In the lab, GeS (Pnma) shows a volume of 20.48 Å³/atom (diffraction).
Task: estimate the AM05 result for germanium(II) sulfide (R3m, No. 160).
Answer: volume 19.9 Å³/atom

As measured, RuV (Pm-3m) has a volume of 13.50 Å³/atom (diffraction).
Task: estimate the DFT (LDA) result for B2 RuV (Pm-3m, No. 221).
Answer: volume 12.8 Å³/atom

Task: estimate the PBE+D3(BJ) result for NbMoSe2S2 (P3m1, No. 156).
Answer: volume 19.2 Å³/atom

Task: estimate the MACE-MPA-0 (machine-learned potential) result for Ga6N5P (Cm, No. 8) (+1.5% uniaxial strain along [010]).
Answer: volume 13.2 Å³/atom

Task: estimate the MACE-MPA-0 (machine-learned potential) result for SnSi4 (Cm, No. 8) (-1.2% biaxial strain in the (001) plane).
Answer: volume 22.9 Å³/atom

Task: estimate the rev-vdW-DF2 result for Al3GaN4 (Pm, No. 6).
Answer: volume 10.9 Å³/atom

Q: What does revPBE give for Ga2Al3P2As3 (R3m, No. 160)?
A: The volume is 23.2 Å³/atom.

Task: estimate the PBE+D3(BJ) result for Hf2SSe3 (P3m1, No. 156).
Answer: volume 23.5 Å³/atom

Measurements on ZrO2 (Fm-3m) find a volume of 11.34 Å³/atom (diffraction).
Q: What does revPBE give for cubic ZrO2 (Fm-3m)?
A: The volume is 11.2 Å³/atom.

Task: estimate the PET-MAD-S 1.6+D3(BJ) (machine-learned potential) result for RuAsP (Pmn21).
Answer: volume 15.5 Å³/atom

Task: estimate the DFT (LDA) result for PbSiC2 (P-4m2).
Answer: volume 13.1 Å³/atom

Measurements on LiF (Fm-3m) find a volume of 8.17 Å³/atom (diffraction).
Task: estimate the DFT-PBE result for lithium fluoride.
Answer: volume 8.4 Å³/atom

Task: estimate the PET-OMat-S (machine-learned potential) result for CoNiSb6 (C2/m, No. 12) (-2% biaxial strain in the (001) plane).
Answer: volume 23.5 Å³/atom

In experiments on KMgF3 (Pm-3m), the volume is 12.70 Å³/atom (diffraction).
Q: What does PBEsol+D3(BJ) give for potassium trifluoromagnesate fluoroperovskite?
A: The volume is 12.4 Å³/atom.

Q: What does DFT-PBEsol give for Lu3Si2F (P-4m2, No. 115)?
A: The volume is 21.0 Å³/atom.

Measurements on unstrained ZrS (P4/nmm) find a volume of 19.88 Å³/atom (diffraction).
Q: What does DFT (LDA) give for zirconium monosulfide (P4/nmm, No. 129) (-1% biaxial strain in the (100) plane)?
A: The volume is 16.7 Å³/atom.

Task: estimate the PET-OMat-S (machine-learned potential) result for TiVCN (R3m, No. 160).
Answer: volume 9.4 Å³/atom

Q: What does Stillinger-Weber (force field) give for Hg2SeTe (R3m) (+2% biaxial strain in the (10-10) plane)?
A: The volume is 31.4 Å³/atom.

Measurements on unstrained Cu2ZnSnSe4 (I-42m) find a volume of 22.93 Å³/atom (diffraction).
Task: estimate the SevenNet-0 (machine-learned potential) result for kesterite copper zinc tin selenide (I-4, No. 82) (+1% biaxial strain in the (100) plane).
Answer: volume 24.1 Å³/atom

In experiments on Rb3TaO8 (I-42m), the volume is 16.76 Å³/atom (diffraction).
Q: What does DFT-PBEsol give for Rb3TaO8 (I-42m)?
A: The volume is 16.5 Å³/atom.

Q: What does DFT-PBEsol give for Tl2ClI (R-3m, No. 166)?
A: The volume is 36.2 Å³/atom.

Q: What does DFT-PBE give for Zr2GeSiO8 (Pmmm, No. 47)?
A: The volume is 11.2 Å³/atom.

In the lab, BaSnO3 (Pm-3m) shows a volume of 13.87 Å³/atom (diffraction).
Q: What does DFT-r2SCAN give for cubic perovskite barium metastannate?
A: The volume is 14.2 Å³/atom.

Task: estimate the DFT-PBE result for Sr2NbTiO6 (I4/m, No. 87).
Answer: volume 12.9 Å³/atom